Computed values

* Sr6Bi2AsI3 in C2/m: r²SCAN+rVV10 mean atomic volume 38.7 A^3/atom
* hcp indium: r²SCAN mean atomic volume 26.4 A^3/atom; vs measured: In (I4/mmm): volume 26.02 Å³/atom (diffraction)
* OsTmB4 in #55: r²SCAN mean atomic volume 10.0 A^3/atom
* Mo4Cr2Zn3C3 in C2/c: r²SCAN mean atomic volume 12.6 A^3/atom
* FeCoAc2O6 in #123: r²SCAN+U mean atomic volume 12.1 A^3/atom
* CuMnZr4 in #124: r²SCAN mean atomic volume 19.5 A^3/atom
* Mn6CrP4 in #187: r²SCAN mean atomic volume 12.5 A^3/atom
* Ni3Au2Ga8 in Cmmm: r²SCAN mean atomic volume 15.6 A^3/atom
* Ga4Zn3MgBa2 in #115: r²SCAN mean atomic volume 22.8 A^3/atom
* Pu2NiO8 in #12: r²SCAN+U mean atomic volume 12.4 A^3/atom
* HgNaFrTe2 in #67: r²SCAN+rVV10 mean atomic volume 39.5 A^3/atom
* SnCrMnCl6 in #9: r²SCAN+U+rVV10 mean atomic volume 24.9 A^3/atom
* Rh2MgO4 in #62: r²SCAN mean atomic volume 10.1 A^3/atom; vs measured: Rh2MgO4 (Fd-3m): volume 11.08 Å³/atom (diffraction)
* FeHf3 in #71: r²SCAN mean atomic volume 19.0 A^3/atom
* GaFe3Si2 in #191: r²SCAN mean atomic volume 13.5 A^3/atom
* NpYLa2O8 in #10: r²SCAN mean atomic volume 14.0 A^3/atom
* Au4Mg5Ge in #123: r²SCAN mean atomic volume 17.8 A^3/atom
* La5PTe4 in #139: r²SCAN+rVV10 mean atomic volume 32.5 A^3/atom
* Lu2Ca2CSb2 in #139: r²SCAN+rVV10 mean atomic volume 25.0 A^3/atom
* SnZnTl2Te4 in #121: r²SCAN+rVV10 mean atomic volume 31.6 A^3/atom
* MnAg2K3Br9 in #164: r²SCAN+U+rVV10 mean atomic volume 29.8 A^3/atom
* Sc5Sb3 in #193: r²SCAN mean atomic volume 22.9 A^3/atom
* PuCaNa2Br8 in #10: r²SCAN+U mean atomic volume 33.4 A^3/atom
* Ag5NaF8 in #5: r²SCAN mean atomic volume 13.2 A^3/atom
* AgRuLa2N in #123: r²SCAN mean atomic volume 21.5 A^3/atom
* damaraite (Pb3O3HCl): r²SCAN+rVV10 mean atomic volume 18.8 A^3/atom; vs measured: volume 19.10 Å³/atom (diffraction)
* Hf2WO12P2 in #60: r²SCAN mean atomic volume 15.6 A^3/atom
* AlCoRbCl6 in #5: r²SCAN+U+rVV10 mean atomic volume 26.8 A^3/atom
* NiGa3 in Cmcm: r²SCAN mean atomic volume 14.7 A^3/atom
* Ba2LaIr3O12 in R-3m: r²SCAN mean atomic volume 13.9 A^3/atom
* Cs2InW3O12 in R-3m: r²SCAN mean atomic volume 15.9 A^3/atom
* SnK2O2 in #19: r²SCAN mean atomic volume 21.8 A^3/atom